Simulation summary

PBEsol predicts that orthorhombic RbH$_{2}$SeI in No. 51 has a calculated largest spacing between adjacent energy levels near the Fermi level of 3.540 eV and a calculated E$_{LUMO}$ − E$_{HOMO}$ of 3.540 eV.

PBEsol gives trigonal Be$_{2}$HgZnTe$_{4}$ in No. 156 a calculated largest spacing between adjacent energy levels near the Fermi level of 0.733 eV and a calculated E$_{LUMO}$ − E$_{HOMO}$ of 0.733 eV.

DSH predicts that tetragonal MgZn$_{4}$Te$_{5}$ in No. 119 has a calculated largest spacing between adjacent energy levels near the Fermi level of 2.768 eV and a calculated E$_{LUMO}$ − E$_{HOMO}$ of 2.768 eV.

HSE06 gives neutral antisite Hf on the Ge sublattice (Hf$_\text{Ge}$) (6-fold site) in monoclinic HfGe$_{3}$Si$_{2}$N$_{8}$ in No. 12 (28-atom host supercell) a calculated largest spacing between adjacent energy levels near the Fermi level of 1.979 eV and a calculated E$_{LUMO}$ − E$_{HOMO}$ of 1.979 eV.

BEEF-vdW gives Hf at the Sc position (Hf$_\text{Sc}$) (site 2 of 3) in tetragonal Sc$_{6}$ZnSnN$_{8}$ in No. 111 (1 of 12 replaced) a calculated largest spacing between adjacent energy levels near the Fermi level of 1.256 eV and a calculated E$_{LUMO}$ − E$_{HOMO}$ of 0.000 eV.

vdW-DF2 predicts that Zr at the Hf position (Zr$_\text{Hf}$) in beta-HfMo$_{2}$O$_{8}$ (1 of 4 replaced) has a calculated largest spacing between adjacent energy levels near the Fermi level of 2.978 eV and a calculated E$_{LUMO}$ − E$_{HOMO}$ of 2.978 eV.

HISS gives monoclinic Rb$_{2}$BaO$_{2}$ in No. 12 a calculated largest spacing between adjacent energy levels near the Fermi level of 1.178 eV and a calculated E$_{LUMO}$ − E$_{HOMO}$ of 1.178 eV.

PBEsol0 predicts that hexagonal perovskite Ba$_{5}$Ta$_{4}$O$_{15}$ has a calculated largest spacing between adjacent energy levels near the Fermi level of 5.171 eV and a calculated E$_{LUMO}$ − E$_{HOMO}$ of 5.171 eV. Measurements on Ba5Ta4O15 (P-3m1) find an optical gap of 3.97 eV (hexagonal layered perovskite, powder, 298 K, UV-vis diffuse reflectance).

r2SCANh gives Sc substituting for Sr (site 1 of 2) in α-SrSiO3 in C2/c (1 in 6) a calculated largest spacing between adjacent energy levels near the Fermi level of 5.266 eV, a calculated E$_{LUMO}$ − E$_{HOMO}$ of 0.881 eV, a total spin moment m$_{s}$ of the cell of 1 μB and a largest atomic spin magnetic moment of 0.620 μB.

DD-RSH-CAM predicts that neutral antisite Cu on the Ta sublattice (Cu$_\text{Ta}$) in monoclinic SrCuTaS$_{4}$ in No. 11 (28-atom host supercell) has a calculated largest spacing between adjacent energy levels near the Fermi level of 2.465 eV and a calculated E$_{LUMO}$ − E$_{HOMO}$ of 1.108 eV.

HSE06 gives neutral antisite W on the Mo sublattice (W$_\text{Mo}$) (next to 4 S and 2 Te) in monoclinic W$_{2}$Mo$_{2}$S$_{5}$Te$_{3}$ in No. 6 (24-atom host supercell) a calculated largest spacing between adjacent energy levels near the Fermi level of 1.026 eV and a calculated E$_{LUMO}$ − E$_{HOMO}$ of 1.026 eV.

r2SCAN gives a neutral missing Rb atom (v$_\text{Rb}$) in rhombohedral CsRb$_{2}$Ag$_{3}$Bi$_{2}$ in No. 166 (32-atom host supercell) a calculated largest spacing between adjacent energy levels near the Fermi level of 1.072 eV and a calculated E$_{LUMO}$ − E$_{HOMO}$ of 0.000 eV.

SOGGA11 gives a neutral missing I atom (v$_\text{I}$) (2-fold site) in monoclinic Zn$_{3}$PBrI$_{2}$ in No. 6 (28-atom host supercell) a calculated largest spacing between adjacent energy levels near the Fermi level of 1.607 eV and a calculated E$_{LUMO}$ − E$_{HOMO}$ of 0.281 eV.

r2SCAN gives trigonal K$_{2}$NaAg$_{3}$C$_{6}$N$_{6}$ in No. 162 a calculated largest spacing between adjacent energy levels near the Fermi level of 2.828 eV and a calculated E$_{LUMO}$ − E$_{HOMO}$ of 2.828 eV.

r2SCAN predicts that Al at the Mo position (Al$_\text{Mo}$) (site 2 of 2) in β′-MoO$_{3}$ in No. 14 (1 of 8 replaced) has a calculated largest spacing between adjacent energy levels near the Fermi level of 1.250 eV and a calculated E$_{LUMO}$ − E$_{HOMO}$ of 1.250 eV. Experiment gives undoped MoO3 (orthorhombic layered, Pnma) a band gap of 3.0 eV.

PBEsol predicts that Fe at the Zn position (Fe$_\text{Zn}$) (next to 3 Se and 1 Te) in monoclinic Zn$_{5}$Se$_{4}$Te in No. 8 (1 of 15 replaced) (remark: doubtful) has a calculated largest spacing between adjacent energy levels near the Fermi level of 0.329 eV.

HSE06 predicts that Nb substituting for Re in SrReF6 in R-3 (1 in 4) (remark: doubtful) has a calculated largest spacing between adjacent energy levels near the Fermi level of 2.079 eV.

LAK gives Mo at the vanadium position (Mo$_\text{V}$) in cubic Mg$_{3}$VO$_{4}$ in No. 221 (1 of 4 replaced) a calculated largest spacing between adjacent energy levels near the Fermi level of 0.397 eV and a calculated E$_{LUMO}$ − E$_{HOMO}$ of 0.143 eV.

LDA predicts that tetragonal InAl$_{3}$As$_{2}$Sb$_{2}$ in No. 115 has a calculated largest spacing between adjacent energy levels near the Fermi level of 0.764 eV and a calculated E$_{LUMO}$ − E$_{HOMO}$ of 0.764 eV.

SCAN0 gives Cs4In2SeCl9 in Cm (close pair) a calculated largest spacing between adjacent energy levels near the Fermi level of 3.475 eV and a calculated E$_{LUMO}$ − E$_{HOMO}$ of 3.475 eV.

HSE06 predicts that Cs substituting for Fr in Fr2LiAlF6 in P-3m1 (1 in 6) (remark: doubtful: the cell isn't fully relaxed) has a calculated largest spacing between adjacent energy levels near the Fermi level of 8.568 eV and a calculated E$_{LUMO}$ − E$_{HOMO}$ of 8.568 eV.

revPBE0 gives V substituting for Si in Cu2CdSiS4 in Pmn21 (1 in 4) (remark: doubtful) a calculated largest spacing between adjacent energy levels near the Fermi level of 1.971 eV. Experiment gives undoped Cu2CdSiS4 (orthorhombic, Pmn21) a band gap of 2.45 eV.

r2SCANh gives S at the Se position (S$_\text{Se}$) in zinc-blende HgSe (1 of 27 replaced) a calculated largest spacing between adjacent energy levels near the Fermi level of 0.263 eV and a calculated E$_{LUMO}$ − E$_{HOMO}$ of 0.263 eV. Experiment gives undoped HgSe (F-43m) a band gap of 0.0 eV (zero-gap material).

HSE06 predicts that the neutral F interstitial (F$_\text{i}$) in cubic ZnPo in No. 216 (32-atom host supercell) has a calculated largest spacing between adjacent energy levels near the Fermi level of 0.549 eV and a calculated E$_{LUMO}$ − E$_{HOMO}$ of 0.000 eV.

LDA predicts that Ge at the C position (Ge$_\text{C}$) (next to 4 Si) in orthorhombic TiSi$_{4}$C$_{5}$ in No. 44 (1 of 25 replaced) has a calculated largest spacing between adjacent energy levels near the Fermi level of 0.756 eV and a calculated E$_{LUMO}$ − E$_{HOMO}$ of 0.756 eV.

LDA predicts that a neutral Ca interstitial (Ca$_\text{i}$) in rhombohedral CaBi$_{2}$ZrO$_{6}$ in No. 146 (30-atom host supercell) has a calculated largest spacing between adjacent energy levels near the Fermi level of 1.245 eV and a calculated E$_{LUMO}$ − E$_{HOMO}$ of 1.245 eV.

HISS gives Y substituting for Mg in geikielite (MgTiO3) in R-3 (1 in 8) a calculated largest spacing between adjacent energy levels near the Fermi level of 3.455 eV, a calculated E$_{LUMO}$ − E$_{HOMO}$ of 2.796 eV, a total spin moment m$_{s}$ of the cell of 1 μB and a largest atomic spin magnetic moment of 0.739 μB. Experiment gives undoped MgTiO3 (geikielite, R-3) a band gap of 3.7 eV.

HSE06 gives orthorhombic SnGa$_{4}$O$_{7}$ in No. 31 a calculated largest spacing between adjacent energy levels near the Fermi level of 3.886 eV and a calculated E$_{LUMO}$ − E$_{HOMO}$ of 3.886 eV.

LC-ωPBE predicts that stannite Cu$_{2}$CdGeSe$_{4}$ in No. 121 has a calculated largest spacing between adjacent energy levels near the Fermi level of 5.229 eV and a calculated E$_{LUMO}$ − E$_{HOMO}$ of 5.229 eV. Experiment gives it a band gap of 1.29 eV (300 K).

HSE12 gives monoclinic MoOCl$_{3}$ in No. 14 a calculated largest spacing between adjacent energy levels near the Fermi level of 3.146 eV, a calculated E$_{LUMO}$ − E$_{HOMO}$ of 3.146 eV and a largest atomic spin magnetic moment of 0.481 μB.

r2SCAN+rVV10 gives tetragonal Sc$_{4}$GaN$_{5}$ in No. 139 a calculated largest spacing between adjacent energy levels near the Fermi level of 0.524 eV and a calculated E$_{LUMO}$ − E$_{HOMO}$ of 0.524 eV.

r2SCAN+D3(BJ) predicts that O substituting for S in SiSSe in P-1 (1 in 12) has a calculated largest spacing between adjacent energy levels near the Fermi level of 3.104 eV and a calculated E$_{LUMO}$ − E$_{HOMO}$ of 3.104 eV.